[r2SCAN] diyttrium trisulfate (Y₂(SO₄)₃) [#21]: formation energy = -2.26 eV per atom; vs experimental value: Y2(SO4)3 (phase not stated): formation enthalpy = -3952 kJ/mol (298 K)
[r2SCAN] AgCu₅S₄ [#8]: volume = 16.2 Å³ per atom
[r2SCAN] NaCdSb [#216]: width of the hyperbolic range of photon energy = 0.00 eV, chroma C* = 4, lightness L* = 69, redness a* = 3, yellowness b* = 1, share of sunlight that a flat surface absorbs = 59 %
[phonons alone in PBEsol, at 300 K] NbPt₂ [#71]: mean free path of electrons at 300 K = 9.2 nm
[r2SCAN] Hf(CN2)2 [Pbcn]: electronic permittivity = 4.11, lowest optical vibration at Γ = 60 cm⁻¹, highest vibration at Γ, with the longitudinal shift = 2312 cm⁻¹, mean frequency of the polar vibrations = 237 cm⁻¹
[r2SCAN] alpha-sodium azanide [#70]: volume = 11.2 Å³ per atom; vs experimental value: volume = 11.79 Å³/atom (diffraction)
[r2SCAN] ZnTe [F-43m]: density-of-states mass of the electrons = 0.116 mₑ, electron mass in the lightest direction = 0.121 mₑ, electron mass in the heaviest direction = 0.121 mₑ, electrons' distance to the next band at their edge = 3.01 eV, density-of-states mass of the holes = 1.559 mₑ, hole mass in the lightest direction = 0.503 mₑ; vs experimental value: electron mass = 0.13 m_e, hole mass = 0.6 m_e (zincblende)
[r2SCAN] HfGeTe₄ [#31]: density = 6.38 g/cm³, energy above competing phases = 10 meV/atom, cohesive energy = 3.74 eV/atom; vs experimental value: HfGeTe4 (orthorhombic, Cmc21): density = 7.35 g/cm³ (113 K, X-ray density)
[r²SCAN+rVV10] RbHgI3 [Ama2]: formation energy = -0.85 eV per atom
[HSE06] CuHgSeCl [#55]: theoretical band gap = 1.57 eV
[HSE06] CsCdF3 [P63/mmc]: theoretical band gap = 6.17 eV
[HSE06] BaSmCuS₃ [#63]: density = 5.17 g/cm³, energy above competing phases = -64 meV/atom
[r2SCAN] NaTcO₃ [#221]: width of the clear window above the lowest plasmon = 0.42 eV, width of the hyperbolic range of photon energy = 0.00 eV, chroma C* = 72, lightness L* = 75, redness a* = 17, yellowness b* = 70
[HSE06] rhombohedral BaBiO3 [R-3]: theoretical least direct gap = 1.82 eV, theoretical band gap with spin-orbit coupling = 0.67 eV
[r2SCAN] BaTiCuAs₂ [#119]: formation energy = -0.97 eV per atom
[PBE] Li₂IrAl [#216]: density = 7.24 g/cm³, energy above competing phases = -10 meV/atom, cohesive energy = 3.97 eV/atom, states at Fermi level = 0.29 per eV per atom
[r2SCAN] Bi₂CdTa₂O₉ [#139]: electron effective mass = 0.44 electron masses
[r2SCAN] MgPdH [#123]: density = 6.17 g/cm³, energy above competing phases = 17 meV/atom, states at Fermi level = 0.19 per eV per atom
[r²SCAN+rVV10] K₈Li₆Be₆GeF₃₀ [#143]: volume = 13.6 Å³ per atom
[r2SCAN] beta1-Mg₃In: volume = 22.2 Å³ per atom
[a calculation of effective masses (r²SCAN on HSE06's structure, without spin-orbit coupling)] Na₆SnO₅ [#107]: hole mass in the lightest direction = 3.32 mₑ, hole mass in the heaviest direction = 9.75 mₑ, holes' distance to the next band at their edge = 0.57 eV, electrons' least distance to the next band, among the states near their edge = 3.93 eV, holes' least distance to the next band, among the states near their edge = 0.41 eV, distance from the electrons' edge to the other spin's = 0.00 eV
[r²SCAN+D4] SmSI-type hafnium chloronitride: theoretical band gap = 2.51 eV; vs experimental value: band gap = 3.5 eV (β, indirect, approximate)
[Boltzmann equation in r²SCAN, with Sr's mass set to 40] SrSc₂S₄ [#62], temperature: 300, mass of: Sr, mass: 40.0: share of the lattice thermal conductivity that is tunnelling between modes at 300 K by the Boltzmann equation in r2SCAN, with one element's mass changed = 8 %, share of the heat-carrying phonons' scattering that is by four-phonon collisions at 300 K by the Boltzmann equation in r2SCAN, with one element's mass changed = 7 %, free path beyond which half of the heat is carried at 300 K by the Boltzmann equation in r2SCAN, with one element's mass changed = 17.7 nm
[r2SCAN] MgNiZnGe [#216]: magnetic moment = 0.00 μB per atom
[r²SCAN, averaged at 300 K] GaOI [#29]: mean hole mass = 1.05 mₑ
[r2SCAN] Sc₆Rh₃₀Ge₁₉ [#147]: magnetic moment = 0.00 μB per atom
[a calculation of effective masses (r²SCAN on HSE06's structure, without spin-orbit coupling)] Ba2SrTeO6 [R-3]: hole mass in the lightest direction = 3.97 mₑ, hole mass in the heaviest direction = 4.44 mₑ, holes' distance to the next band at their edge = 0.64 eV, electrons' least distance to the next band, among the states near their edge = 1.25 eV, holes' least distance to the next band, among the states near their edge = 0.07 eV
[r²SCAN, averaged at 300 K] CaAl2C2 [P-3m1]: mean hole mass = 0.79 mₑ
[r2SCAN] ferroelectric lithium metaniobate, temperature: 300, grain: 20: lattice thermal conductivity in its best direction at 300 K by the Boltzmann equation in r2SCAN = 5.53 W/(m K), lattice thermal conductivity in its worst direction at 300 K by the Boltzmann equation in r2SCAN = 4.08 W/(m K), ratio of the best direction's lattice thermal conductivity to the worst's at 300 K by the Boltzmann equation in r2SCAN = 1.36, mean lattice thermal conductivity with one isotope of each element at 300 K by the Boltzmann equation in r2SCAN = 4.57 W/(m K), mean width of the phonons, as a share of their frequency, at 300 K by the Boltzmann equation in r2SCAN = 3.0 %, share of the lattice thermal conductivity that is tunnelling between modes at 300 K by the Boltzmann equation in r2SCAN = 10 %
[r2SCAN] BaBe₂(PO₄)₂ [#147]: theoretical band gap = 6.14 eV
[r2SCAN] barium tellurite (BaTeO₃) [#11]: density = 5.54 g/cm³, energy above competing phases = -31 meV/atom, cohesive energy = 4.66 eV/atom
[phonons at Γ and the response to a field (r²SCAN+rVV10)] Mg₂TeI₂ [#166]: static permittivity, as AMSET was given it = 10.6, polar phonon's effective energy = 32 meV